First-principles data

crystal	space group	system	expt.	functional	result
C15 ZrZn2	Fd-3m, No. 227	-	volume 16.86 Å³/atom (diffraction)	rev-vdW-DF2	atomic volume 16.5 Å^3/atom
Heusler Rh2MnSn	-	-	a = 6.252 Å (L21, 298 K)	HSE	a 6.258 Å
CaF2-type cobalt disilicide	-	-	volume 12.87 Å³/atom (diffraction)	vdW-DF2	atomic volume 13.7 Å^3/atom
cubic lithium sulfide	-	-	a = 5.71 Å (fluorite, X-ray diffraction)	r2SCAN+D3	a 5.631 Å
rock-salt rubidium fluoride	Fm-3m, No. 225	-	longitudinal speed of sound 3.42 km/s (rock salt, polycrystal), transverse speed of sound 1.828 km/s (rock salt, 295 K, Hill average of single-crystal constants, ultrasonic pulse), Debye temperature 228 K	GGA-PBEsol	longitudinal sound velocity 3.51 km/s; transverse sound speed cT 1.92 km/s; T_Debye 224 K
elpasolite cesium silver indium chloride	-	-	volume 28.68 Å³/atom (213 K, diffraction)	PBE+D3	atomic volume 29.1 Å^3/atom
cubic cesium tin chloride	Pm-3m, No. 221	on the r2SCAN+rVV10 structure	band gap 2.83 eV (cubic perovskite, powder, 300 K, UV-visible diffuse reflectance)	G0W0@r2SCAN, plus r2SCAN's shift by spin-orbit coupling	calculated minimum vertical gap between the valence and conduction bands 1.52 eV
chalcopyrite cadmium germanium arsenide	-	-	formation enthalpy -64.8 kJ/mol	r²SCAN	E_form -0.15 eV/atom